DFT results

At the r2SCAN+SOC level, IrCuGa2 (P4/mmm) shows an E_form of -0.19 eV/atom.
At the PET-OMAD-S (machine-learned potential) level, MoTaC2 (P-3m1, #164) shows an E_form of -0.20 eV/atom.
At the SCAN level, Li2PtCl6 (Fm-3m) (remark: doubtful: it includes the strain energy of another functional's geometry) shows an E_form of -1.13 eV/atom.
According to rSCAN, GaYN2 (P3m1, #156) (remark: doubtful: it includes the strain energy of another functional's geometry) has an E_form of -0.99 eV/atom.
According to MACE-MPA-0 (machine-learned potential), TaZrGe2 (P4/mmm, #123) has an E_form of -0.37 eV/atom.
According to r²SCAN, RbSe3Cl (R3m, #160) (remark: doubtful) has an E_form of -0.52 eV/atom.
At the vdW-DF-C09 level, Al3PAs2 (P3m1, #156) shows an E_form of -0.52 eV/atom.
At the SevenNet-0 (machine-learned potential) level, Cr3Si-type Nb3Sb shows an E_form of -0.23 eV/atom.
According to PW91, NbRu3Al2 (P-3m1) has an E_form of -0.63 eV/atom.
According to PET-OMAD-S (machine-learned potential), rocksalt LuS has an E_form of -1.79 eV/atom. Experimentally, it has a formation enthalpy of -416.6 kJ/mol (powder, 298 K, Knudsen effusion mass spectrometry with Gibbs-Duhem integration).
According to optB88-vdW, CuAgIrRu (P3m1, #156) has an E_form of 0.17 eV/atom.
According to GGA-PBE, AgRh3 (P4/mmm, #123) has an E_form of 0.13 eV/atom.
At the PET-OMat-S (machine-learned potential) level, B2NAs (P-4m2, #115) shows an E_form of 0.10 eV/atom.
At the GGA-PBEsol level, La3CdHg2 (P-3m1) shows an E_form of -0.47 eV/atom.
At the LDA level, NiHfGe (F-43m, #216) shows an E_form of -0.84 eV/atom.
According to r2SCAN+SOC, AlWN2 (P3m1, #156) has an E_form of -0.72 eV/atom.
At the r²SCAN level, WSiC2 (R3m) shows an E_form of 0.24 eV/atom.
According to GGA-PBE, Ru2YSi2 (I4/mmm, #139) has an E_form of -0.88 eV/atom.
At the SevenNet-l3i5 (machine-learned potential) level, VZrSi2 (P4/mmm, #123) shows an E_form of -0.14 eV/atom.
According to revPBE+D3(BJ), low quartz (SiO2) has an E_form of -2.71 eV/atom. When SiO2 (P3121) is measured, the formation enthalpy is -910.9 kJ/mol (298 K, Kubaschewski thermochemical tables).
At the GGA-PBEsol level, rosiaite-type PbSb2O6 shows an E_form of -1.52 eV/atom.
At the GGA-PBEsol level, MoSiC2 (P-4m2, #115) shows an E_form of 0.42 eV/atom.
According to PW91, Li3Ga2 (R-3m) has an E_form of -0.34 eV/atom.
At the GGA-PBEsol level, rhombohedral LaOF shows an E_form of -3.93 eV/atom. As measured, LaOF (R-3m) has a formation enthalpy of -1211 kJ/mol (powder, 298 K, oxide melt drop solution calorimetry).
At the GGA-PBEsol level, TiMo (Pm-3m) shows an E_form of -0.05 eV/atom.
According to GGA-PBE, AuHf2 (I4/mmm, #139) (remark: doubtful: it includes the strain energy of another functional's geometry) has an E_form of -0.46 eV/atom.
At the r²SCAN level, Mo3Ti2 (R-3m, #166) shows an E_form of -0.15 eV/atom.
According to r²SCAN, Mo2Ta (P-3m1, #164) has an E_form of -0.11 eV/atom.
According to GGA-PBEsol, AlIn2Sb2As (I-4m2, #119) has an E_form of -0.11 eV/atom.
According to GGA-PBEsol, ScGaAl2N4 (P4mm) has an E_form of -1.19 eV/atom.
At the revPBE level, MoTiC (P3m1, #156) shows an E_form of -0.49 eV/atom.
According to rSCAN, Pb2PdLa (P4/mmm, #123) (remark: doubtful: it includes the strain energy of another functional's geometry) has an E_form of -0.49 eV/atom.